- WC-type MoP: BLYP volume 15.3 A^3/atom [measured: volume = 14.35 Å³/atom (diffraction)]